Simulation summary

## Sc₂SnHfO₆ (R3̄, #148), at 3 GPa
PBE0+D3(BJ) results
computed VBM–CBM gap: 4.30 eV

## Ti₅Pt₅Ge₃Si₂ (R3m, #160)
LAK results
electron effective mass: 0.57 m_0

## HfTi3O8 (Cm), -2.25% biaxial strain in the (001) plane
GFN1-xTB (tight binding) results
E_strain: 9.369 meV/atom
mean in-plane normal stress in the tension-positive convention: -6.052 GPa

## rhombohedral LaAlO₃, at 6 GPa
PBE+D3 results
computed minimum vertical band gap: 3.847 eV
experimental value: LaAlO3 (R-3c) at ambient pressure: band gap 5.6 eV (single crystal, optical measurement)

## K₂OsCl₄Br₂ (Imm2, #44), at 0.5 GPa
DFT (PBE) results
atomic volume: 28.3 Å³ per atom

## ZrWO₅ (Pm, #6), (001) in-plane biaxial strain of +1%
rev-vdW-DF2 results
computed VBM–CBM gap: 0.76 eV

## FeSi-type MnSi
DFT (PBE) results
enthalpy of formation: -0.48 eV atom⁻¹
experimental value: formation enthalpy -58.62 kJ/mol

## Lu2GaScO6 (P-6m2), +3% uniaxial strain along [1-100]
PET-MAD-S 1.6 (machine-learned potential) results
atomic volume: 12.6 Å³ per atom

## Pb₂CaI₆ (P3m1, #156), (0001) in-plane biaxial strain of +0.75%
r²SCAN+D3(BJ) results
directional harmonic mean hole mass ⟨1/mh*⟩⁻¹: 0.912 m_0

## LaCoPdSi₂ (I4̄m2, #119)
PET-OMat-S (machine-learned potential) results
remark: without LO-TO splitting
highest phonon wavenumber at q = 0 (without LO–TO splitting): 341 cm-1

## W₃S₄Se₂, two-dimensional (2D) nanosheet
WC results
remark: doubtful
electron effective mass: 0.33 m_0

## hexagonal close-packed Os, [112̄0] axis strained uniaxially by -1%
PET-OMat-S (machine-learned potential) results
E_strain: 2.633 meV/atom
σ (uniaxial, tension positive): -6.096 GPa